Simulation summary

ZrTaCl6 (Fm-3m); SevenNet-0 (machine-learned potential); bulk modulus K 34 GPa
MgHgSe2 (R-3m); LDA (VWN); average Fermi velocity 3.577 10⁵ m/s
InGaAl2O6 (Cm), ε_[100] = -1%, uniaxial; MACE-MPA-0 (machine-learned potential); volume 11.1 Å3/atom
SiC3 (Imm2); PBE+D3(BJ); calculated band gap E_g 0.55 eV
cubic ZrO2 (Fm-3m); vdW-DF-cx; calculated direct gap E_g,dir 3.710 eV; vs expt.: ZrO2 (monoclinic, P21/c): smallest direct gap = 5.3 eV (electron energy loss spectroscopy)
AlAg (R-3m); PBEsol; mean density of states in a window of roughly ±0.2 eV centred on E_F 0.363 states/eV per atom
Cu2Al2SbPCl2 (C2); PBE; length of lattice vector a 12.43 Å; lattice constant b 5.765 Å; c-axis length 6.481 Å; theoretical density 3.236 g/cc; mean distance to the closest neighbouring atom 2.293 Å; conventional unit-cell parameter β 116.6 deg
Co3InN (Pm-3m), +2% strain along [111], no Poisson relaxation; SevenNet-l3i5 (machine-learned potential); strain energy per atom 3.362 meV per atom; uniaxial stress (tension positive) 4.612 GPa
Na2PtO6 (R-3); PBEsol (remark: doubtful); m_e* 0.91 m₀
Ca3NiO4F (I4/mcm); r2SCAN; largest atomic spin magnetic moment 1.880 μB
In2Ga2SeTe3 (Fmm2), ε_[010] = +4.5%, uniaxial; PBE; volume 31.1 Å3/atom
GaSc3N4 (C2/m); PBEsol; m_e* 0.32 m₀